DFT results

| crystal | space group | system | functional | remark | result | expt. |
|---|---|---|---|---|---|---|
| hexagonal Ta2NbN3 | P-6 | Bi_Ta center (3-fold site), 8.33% Bi | GGA-PBE | - | lattice parameter a 5.283 Å; c-axis length 2.918 Å; doped-site bond distance d_avg, averaged over the 3 nearest neighbours 2.288 Å; change in cell volume per atom 1.812 % | - |
| tetragonal KIn4 | I4/mmm | - | GGA-PBE | - | lattice parameter a 4.942 Å; c-axis length 12.95 Å; ρ 5.234 g/cm^3; mean nearest-neighbour (NN) spacing 3.140 Å; shortest interatomic distance d_min 2.911 Å | - |
| monoclinic ordered Ta0.5Nb0.5P | Cm | - | GGA-PBE | - | lattice parameter a 11.91 Å; unit-cell parameter b 3.340 Å; c-axis length 6.678 Å; lattice parameter β (conventional cell) 106.3 ° | - |
| rhombohedral InAlNSb | R3m | Si_N center, 1 in 7 | DFT-LDA | - | lattice parameter a 3.890 Å; c-axis length 19.80 Å; average distance from the dopant site to its nearest neighbor 2.362 Å; change in cell volume per atom 3.650 % | - |
| tetragonal KCu4S3 | P4/mmm | C_S center (4-fold site), 1 in 12 | r²SCAN | - | lattice parameter a 3.841 Å; c-axis length 9.290 Å; doped-site bond distance d_avg, averaged over the 4 nearest neighbours 1.898 Å; change in cell volume per atom -0.850 % | - |
| cubic Ag | Fm-3m | Ni_Ag center, 1 in 27 | GGA-PBE | - | lattice parameter a 4.125 Å; doped-site bond distance d_avg, averaged over the 12 nearest neighbours 2.871 Å; change in cell volume per atom -1.578 % | - |
| tetragonal SnPbO2 | P4/nmm | - | rev-vdW-DF2 | - | lattice parameter a 3.928 Å; c-axis length 10.01 Å; ρ 7.694 g/cm^3; mean nearest-neighbour (NN) spacing 2.279 Å; mean layer spacing 5.006 Å | - |
| GaAl3O6 | R3 | Zn substituting for Ga, 1 in 4 | GGA-PBEsol | - | lattice parameter a 4.839 Å; c-axis length 13.14 Å; doped-site bond distance d_avg, averaged over the 6 nearest neighbours 2.062 Å; change in cell volume per atom 0.419 % | - |
| trigonal ordered Sc0.5In0.5N | P3m1 | - | GGA-PBEsol | - | lattice parameter a 3.242 Å; c-axis length 15.66 Å | - |
| tetragonal Sr6SnGeO2 | P4/mmm | - | GGA-PBEsol | - | lattice parameter a 7.138 Å; c-axis length 5.042 Å; ρ 4.843 g/cm^3; mean nearest-neighbour (NN) spacing 2.729 Å; average bond length from Sr to its 2 closest atoms 2.523 Å | - |
| Ti2HfCN2 | Immm | - | GGA-PBE | - | lattice parameter a 3.096 Å; unit-cell parameter b 4.434 Å; c-axis length 9.263 Å; ρ 8.208 g/cm^3; mean nearest-neighbour (NN) spacing 2.179 Å; shortest interatomic distance d_min 2.164 Å | - |
| Si6Ge5Sn | P1 | Bi substituting for Ge (next to 3 Ge and 1 Si), 1 in 10 | GGA-PBE | - | lattice parameter a 4.055 Å; unit-cell parameter b 7.088 Å; c-axis length 10.67 Å; doped-site bond distance d_avg, averaged over the 4 nearest neighbours 2.727 Å; change in cell volume per atom 3.480 % | - |
| InTe | - | Sb_Te center in a sheet, 1 in 18 | r²SCAN | - | lattice parameter a 4.359 Å; vertical distance between the top and bottom atoms 5.543 Å; doped-site bond distance d_avg, averaged over the 3 nearest neighbours 2.793 Å; per-atom area change ΔA/A_0 0.948 % | - |
| CoPdSi2 | P21 | - | GGA-PBEsol | - | lattice parameter a 4.589 Å; unit-cell parameter b 4.610 Å; c-axis length 4.603 Å; ρ 7.558 g/cm^3; mean nearest-neighbour (NN) spacing 2.378 Å; lattice parameter β (conventional cell) 91.82 ° | - |
| monoclinic Zn3GaAlN4 | Cc | - | GGA-PBEsol | - | lattice parameter a 14.32 Å; unit-cell parameter b 6.425 Å; c-axis length 5.638 Å; ρ 4.550 g/cm^3; mean nearest-neighbour (NN) spacing 1.877 Å; lattice parameter β (conventional cell) 100.9 ° | - |
| cubic ZrCo2 | Fd-3m | Hf_Zr center, 25% Hf | GGA-PBEsol | - | lattice parameter a 6.788 Å; doped-site bond distance d_avg, averaged over the 16 nearest neighbours 2.840 Å; change in cell volume per atom -0.439 % | - |
| ScGe2SbTe5 | P3m1 | Br substituting for Te (next to 3 Sc), 1 in 20 | rVV10 | - | lattice parameter a 4.276 Å; c-axis length 17.39 Å; doped-site bond distance d_avg, averaged over the 3 nearest neighbours 2.877 Å; change in cell volume per atom 0.255 % | - |
| H2FeO2 | - | Ga_Fe center in a sheet, 1 in 7 | r²SCAN | doubtful: the cells may differ in a second way, such as a distortion that only some of them made, so their differences needn't come from the stated change | lattice parameter a 3.032 Å; vertical distance between the top and bottom atoms 5.154 Å; doped-site bond distance d_avg, averaged over the 6 nearest neighbours 1.984 Å; per-atom area change ΔA/A_0 -11.81 % | - |
| trigonal GaAl5N6 | P3m1 | C_N center (site 5 of 6), 5.56% C | GGA-PBE | - | lattice parameter a 3.150 Å; c-axis length 15.26 Å; doped-site bond distance d_avg, averaged over the 4 nearest neighbours 1.972 Å; change in cell volume per atom 1.072 % | - |
| monoclinic Ge2Si | Cm | Mn_Si center, 1 in 10 | GGA-PBEsol | - | lattice parameter a 6.877 Å; unit-cell parameter b 11.86 Å; c-axis length 3.984 Å; doped-site bond distance d_avg, averaged over the 4 nearest neighbours 2.402 Å; change in cell volume per atom 0.129 % | - |
| β-Si3N4 | - | S_N center (site 1 of 2), 1 in 16 | GGA-PBE | - | lattice parameter a 7.773 Å; c-axis length 2.982 Å; doped-site bond distance d_avg, averaged over the 3 nearest neighbours 2.140 Å; change in cell volume per atom 4.952 % | - |
| rhombohedral In2GaAlO6 | R3 | Hg_Ga center, 1 in 4 | GGA-PBEsol | - | lattice parameter a 5.265 Å; c-axis length 13.80 Å; doped-site bond distance d_avg, averaged over the 6 nearest neighbours 2.262 Å; change in cell volume per atom 3.722 % | - |
| Cu3Au-type TiPt3 | - | Ag_Pt center, 1 in 24 | GGA-PBEsol | - | lattice parameter a 3.902 Å; doped-site bond distance d_avg, averaged over the 12 nearest neighbours 2.778 Å; change in cell volume per atom 0.328 % | - |
| rhombohedral BiRuO3 | R3c | Pd_Ru center, 12.5% Pd | GGA-PBEsol | - | lattice parameter a 5.741 Å; c-axis length 12.52 Å; doped-site bond distance d_avg, averaged over the 6 nearest neighbours 2.137 Å; change in cell volume per atom 1.076 % | - |
| w-BN | - | C_N center, 1 in 18 | r²SCAN | - | lattice parameter a 2.552 Å; c-axis length 4.228 Å; doped-site bond distance d_avg, averaged over the 4 nearest neighbours 1.580 Å; change in cell volume per atom 0.844 % | - |
| orthorhombic ScNbB4 | Pmmm | S_B center (site 2 of 2), 1 in 16 | GGA-PBE | - | lattice parameter a 3.134 Å; unit-cell parameter b 3.442 Å; c-axis length 5.442 Å; doped-site bond distance d_avg, averaged over the 3 nearest neighbours 1.984 Å; change in cell volume per atom 3.109 % | - |
| K2MoO4 | C2/m | - | r²SCAN | - | lattice parameter a 12.36 Å; unit-cell parameter b 6.051 Å; c-axis length 7.517 Å; ρ 3.120 g/cm^3; mean nearest-neighbour (NN) spacing 2.033 Å; lattice parameter β (conventional cell) 115.6 ° | a = 12.348, b = 6.081, c = 7.538 Å (X-ray diffraction, on the paper's own axes), density 3.105 g/cm³ (monoclinic, X-ray powder diffraction) |
| ZrSiN2F2 | - | (010) film, about 7 Å thick (on the ordered crystal's own axes) | GGA-PBEsol | - | lattice parameter a 6.059 Å; unit-cell parameter b 9.582 Å; mean nearest-neighbour (NN) spacing 1.744 Å; vertical distance between the top and bottom atoms 7.349 Å | - |
| TaNb2N3 | Amm2 | - | GGA-PBE | - | lattice parameter a 2.888 Å; unit-cell parameter b 2.958 Å; c-axis length 15.37 Å; ρ 10.34 g/cm^3; mean nearest-neighbour (NN) spacing 2.228 Å; shortest interatomic distance d_min 2.217 Å | - |
| orthorhombic MgTiN2 | Pnma | - | GGA-PBE | - | lattice parameter a 6.116 Å; unit-cell parameter b 4.282 Å; c-axis length 7.121 Å; ρ 3.569 g/cm^3; mean nearest-neighbour (NN) spacing 1.982 Å; shortest interatomic distance d_min 1.928 Å | - |
| hexagonal Si3P4 | P63/m | - | GGA-PBE | - | lattice parameter a 9.798 Å; c-axis length 3.685 Å; ρ 2.256 g/cm^3; mean nearest-neighbour (NN) spacing 2.258 Å; average bond length from Si to its 4 closest atoms 2.264 Å | - |
| trigonal TaWSSe3 | P3m1 | vanadium-for-Ta substitution, 1 in 4 | PBE+D3(BJ) | - | lattice parameter a 3.307 Å; c-axis length 12.48 Å; doped-site bond distance d_avg, averaged over the 6 nearest neighbours 2.460 Å; change in cell volume per atom -1.176 % | - |